Calculated properties

DFT-r2SCAN predicts that the (001) surface of Hf2Ti5Al13 in P4/mmm has a surface energy σ of 1.61 J m⁻². DFT-HSE06 predicts that GaAl3O6 in P21 has a calculated lowest direct bandgap of 6.36 eV and a calculated fundamental gap including spin–orbit effects of 6.34 eV. As measured, GaAl3O6 (alloy, R-3c) has a band gap of 7.88 eV (film, XPS energy-loss onset). DFT-r2SCAN predicts that Al3O4 in C2 has an average volume per atom of 9.0 Å3/atom. r2SCAN+rVV10 predicts that TlHo2(AsO4)3 in Fddd, orthorhombic (remark: 4f moments left out) has a net magnetization of 0.00 μ_B/atom. G0W0 with spin-orbit coupling gives La3Bi5Sc7IrO24 in P1, triclinic a calculated VBM–CBM gap of 2.61 eV. r2SCANh gives IrSiTe in P21/c, monoclinic a calculated VBM–CBM gap of 1.61 eV. DFT-r2SCAN predicts that SrZn5(11-20) in P6/mmm, hexagonal has a work function Φ of 3.67 eV. an estimate of Ce³⁺'s light (PBEsol ΔSCF and a learned potential's force constants, scaled to measurement) predicts that K3GdI6 in C2, monoclinic has a predicted energy of the 5d–4f luminescence of Ce³⁺ of 3.24 eV. DFT-r2SCAN predicts that Eu2Mo3O12 in C2/c has a shear modulus of 31 GPa and an E of 80 GPa. DFT-r2SCAN predicts that Ta2CSe in P-3m1, trigonal has an average volume per atom of 16.3 Å3/atom. DFT-r2SCAN gives HfTcSi2(001) in Pbam, orthorhombic a surface energy σ of 1.87 J m⁻². DFT-HSE06 predicts that SrAl2Si3S10 in P4/mcc has a calculated VBM–CBM gap of 3.89 eV. DFT-r2SCAN gives TaO(AsO4) in C2/c, monoclinic a volumetric mass density of 5.87 g/cm³ and a decomposition energy (negative if stable) of 16 meV/atom. DFT-r2SCAN predicts that Ni3Sn2 in Pnma, orthorhombic has a shear modulus of 68 GPa and an E of 178 GPa. DFT-r2SCAN predicts that Hf3Ge in I-4, tetragonal has a net magnetization of 0.00 μ_B/atom. DFT-HSE06 predicts that InGa2S4 in Imm2 has a calculated lowest direct bandgap of 2.84 eV and a calculated fundamental gap including spin–orbit effects of 2.74 eV. DFT-r2SCAN gives the (110) surface of Ti4Ru7As6 in Im-3m a surface energy σ of 1.67 J m⁻². DFT-r2SCAN predicts that scandium orthovanadate in P-1, triclinic has an E_form of -3.12 eV atom⁻¹. DFT-HSE06 gives CdZn2Sn3N6 in P31m, trigonal a calculated lowest direct bandgap of 1.58 eV and a calculated fundamental gap including spin–orbit effects of 1.36 eV. DFT-r2SCAN gives PdCdSb in F-43m an E_form of -0.37 eV atom⁻¹. DFT-r2SCAN gives Ti3CrC4 in I4/mmm, tetragonal an average volume per atom of 9.8 Å3/atom. DFT-r2SCAN gives TiRu2OsAl2 in Pmma a volumetric mass density of 9.95 g/cm³, a decomposition energy (negative if stable) of 9 meV/atom, a cohesive energy of 6.17 eV atom⁻¹ and a DOS at EF of 0.69 per eV per atom. r2SCAN+U predicts that Cs8Fe8SnSi15O48 in P1 has a B0 of 39 GPa. DFT-PBEsol gives Sc4SnSe3 in I4/mmm, tetragonal an average volume per atom of 20.9 Å3/atom.